{"formula": "CoNiInSb", "sg": "No. 51", "case": "-3% (100) biaxial strain", "xc": "PBEsol+DMFT", "largest lasting moment of a d shell in the paramagnet [μB]": 0.345, "largest instantaneous moment of a d shell [μB]": 1.397, "mass enhancement of the quasiparticles": 1.519}
{"formula": "Zr2Ag", "sg": "Cmmm", "case": "on the lattice of Ti2Ag", "xc": "PBEsol+SOC", "density of states within about 0.2 eV of the Fermi level [states/eV per atom]": 1.306}
{"formula": "La4Ni6Au2SiGe7", "sg": "No. 121", "xc": "DFT (PBEsol)", "volume [Å³/atom]": 17.3}
{"formula": "AlGa", "sg": "Cmcm", "case": "on the lattice of AlSb", "xc": "DFT (LDA)", "remark": "without LO-TO splitting", "top optical phonon [cm-1]": 177}
{"formula": "TaV3B4", "sg": "Cm", "case": "Imm2 order", "xc": "SevenNet-l3i5 (machine-learned potential)", "energy relative to the Cm order [meV/atom]": -4.975}
{"formula": "KTlC2O6", "sg": "No. 148", "xc": "DFT (PBEsol)", "remark": "doubtful", "mean electron mass [m_e]": 1.01}
{"formula": "NaMoIn2F6", "sg": "No. 123", "case": "ordered P4/mmm structure with 67% unlike-atom pairs", "xc": "hybrid DFT (HSE06)", "net moment [μB/atom]": 0.30}
{"formula": "Ca3Ni2O5", "sg": "No. 65", "xc": "PBEsol+DMFT", "largest lasting moment of a d shell in the paramagnet [μB]": 1.748, "largest instantaneous moment of a d shell [μB]": 1.826}
{"formula": "Rb2CsRhF6", "sg": "No. 225", "xc": "hybrid DFT (HSE06)", "energy of formation [eV/atom]": -2.49}
{"formula": "hcp Rh", "sg": "No. 194", "xc": "hybrid DFT (HSE06)", "volume [Å³/atom]": 13.5, "lab value": "Rh (Fm-3m): volume 13.75 Å³/atom (diffraction)"}
{"formula": "Rb2MnBr4", "sg": "No. 69", "case": "+2% axial strain along [001] at fixed cross-section", "xc": "BLYP", "largest spin moment on one atom [μB]": 4.468}
{"formula": "Sn4GeS4Se6", "sg": "No. 156", "xc": "PET-OMat-S+D3(BJ) (machine-learned potential)", "volume [Å³/atom]": 23.7}